Within PBEsol, a (100)-oriented MoGeSi surface in I4mm, #107 (6.5 Å slab) is found to have a work function of 4.7 eV.
a (110)-oriented AlRu₂Nb surface in P4/mmm, #123 (4.3 Å slab) was studied in PBEsol, where its work function equals 4.4 eV.
Within PBEsol, a film with its surfaces parallel to the (010) planes of ordered Ni₂Ge₀.₅Si₀.₅ (roughly 10 angstroms thick, using the ordered phase's crystallographic axes, outermost germanium atoms replaced by tin) is found to have a work function of 4.5 eV.
In experiments on TaS2 (P63/mmc), the work function is 5.6 eV. A 2D sheet of 2H-TaS₂ (3-layer slab) was studied in MS2, where its work function equals 6.1 eV.
Within PBEsol, a (112̄0)-oriented HfSiC₂ surface in P3m1, #156 (4.9 Å slab) is found to have a work function of 3.7 eV.
Within r2SCAN+SOC, a (100)-oriented PbSiGe₂ surface in Pmn2₁, #31 (10.5 Å slab) is found to have a work function of 4.7 eV.
When Co (fcc, Fm-3m) is measured, the work function is 5 eV. a (110)-oriented face-centered cubic Co surface (5.0 Å slab) was studied in LDA, where its work function equals 4.8 eV.
Within PBEsol, a (100)-oriented FeB-type TiSi surface in Pnma, #62 (6.5 Å slab) is found to have a work function of 3.0 eV.
a (100)-oriented WNbSi₄ surface in C2/m, #12 (16.1 Å slab) was studied in rSCAN, where its work function equals 4.4 eV.
a (001)-oriented B1 ScN surface (6.8 Å slab) was studied in LDA, where its work function equals 3.8 eV.
a (0001)-oriented Bi₃Pt₂Sb surface in R3̄, #148 (11.9 Å slab) was studied in LDA, where its work function equals 4.3 eV.
a (001)-oriented TiGeSi surface in C2/c, #15 (4.3 Å slab) was studied in WC, where its work function equals 4.0 eV.